Computed values

Q: What does DFT-PBE give for beta-Li3O4P ((100) biaxial strain, ε = +1.5%) (remark: without LO-TO splitting)?
A: The highest optical phonon frequency at Γ is 996 1/cm.
As measured, unstrained Li3O4P (Pmn21) has a highest zone-centre phonon of 1093 cm⁻¹ (powder, infrared absorption).

Task: estimate the TPSS result for C3Ge2Pb in No. 156 (uniaxial [0001] strain of -0.75%).
Answer: D(E) averaged from about 0.2 eV below to about 0.2 eV above EF 0.154 states/eV per atom

Task: estimate the DFT-PBEsol result for CTi in No. 225 (cell parameters taken from TiN).
Answer: νH 0.235, polycrystalline longitudinal sound velocity 10.85 km/s, transverse elastic wave velocity in the polycrystal 6.384 km/s and Debye temperature from elastic constants 1002 K
When unstrained CTi (Fm-3m) is measured, the Poisson's ratio is 0.19, the longitudinal speed of sound is 10.12 km/s (ceramic, ultrasonic pulse-echo), the transverse speed of sound is 6.1 km/s (ceramic, 96% dense, pulse-echo ultrasonic) and the Debye temperature is 935 K (single crystal, 295 K, from elastic constants, ultrasonic coherent pulse/cw velocities along [110]).

Task: estimate the hybrid DFT (HSE06) result for BaKNbO6Sn in No. 216.
Answer: theoretical Eg 4.72 eV

Task: estimate the DFT-PBEsol result for ordered GaAs0.75P0.25 in No. 215.
Answer: theoretical smallest direct gap 0.733 eV
In the lab, GaAs0.75P0.25 (alloy, F-43m) shows a band gap of 1.72 eV (film, photoluminescence).

Q: What does GFN1-xTB (tight binding) give for Si5Sn in No. 12?
A: The Debye temperature from elastic constants is 400.9 K.

Q: What does LDA (VWN) give for Heusler MnPd2Sb in Fm-3m?
A: The total magnetic moment per atom is 1.05 μ_B/atom.
In experiments on it, the saturation moment per atom is 1.1 μB (powder).

Q: What does DFT (LDA) give for a two-dimensional crystal of HgPbSe2 (strained -0.75% along both in-plane axes)?
A: The theoretical smallest direct gap is 0.418 eV.